First-principles data

With DFT (r2SCAN), we obtain for InGa3P2Sb2 (space group R3m) (+1.5% shear strain between [11-20] and [1-100]) (remark: without LO-TO splitting) a highest-frequency Γ mode without LO–TO splitting of 356 cm^-1.
With BEEF-vdW, we obtain for CuAu-type InCuS2 ((001) in-plane biaxial strain of -0.5%) (remark: without LO-TO splitting) a highest-frequency Γ mode without LO–TO splitting of 283 cm^-1. In experiments on unstrained InCuS2 (I-42d), the highest zone-centre phonon is 328 cm⁻¹ (infrared spectroscopy).
With DFT (PBEsol), we obtain for CaLiAs (space group I4/mmm) (remark: without LO-TO splitting) a highest-frequency Γ mode without LO–TO splitting of 361 cm^-1.
With DFT (PBEsol), we obtain for tetragonal Co2RuNb (space group #123) ([001]–[110] shear strain: +1.5%) (remark: without LO-TO splitting) a highest-frequency Γ mode without LO–TO splitting of 242 cm^-1.
Calculations on orthorhombic Ta2AlScO8 (space group #65) with DFT (PBEsol) (remark: without LO-TO splitting) yield a highest-frequency Γ mode without LO–TO splitting of 824 cm^-1.
With DFT (PBEsol), we obtain for trigonal Cd3Be3S5Se (space group #156) (remark: without LO-TO splitting) a highest-frequency Γ mode without LO–TO splitting of 611 cm^-1.
With DFT (r2SCAN), we obtain for rhombohedral PdSrH6 (space group #166) (remark: without LO-TO splitting) a highest-frequency Γ mode without LO–TO splitting of 2036 cm^-1.
With DFT (r2SCAN), we obtain for trigonal Al2Ga3TlAs6 (space group #156) (remark: without LO-TO splitting) a highest-frequency Γ mode without LO–TO splitting of 375 cm^-1.